DFT results

crystal  space group  system  method  remark  result  experiment
HfNbSn2S8  P3m1  Sb_Sn (site 2 of 2), substitution level 1/6  DFT-PBEsol  doubtful: it includes the strain energy of another functional's geometry  substitutional energy 0.93 eV  -
tin ditelluride (SnTe2)  Pa-3  Se_Te, substitution level 1/16  PET-OMAD-S (machine-learned potential)  -  substitutional energy -0.64 eV  -
C15 UIr2  -  Y_U, substitution level 1/8  DFT-PBEsol  doubtful  net spin magnetic moment per cell 7.604 μB  -
Ni3Sn  P6_3/mmc  (10-10) surface, film thickness 4.5 Å  HSE03  -  calculated VBM–CBM gap 0.00 eV  bulk Ni3Sn (P63/mmc): band gap = 0 eV (a metal, no gap)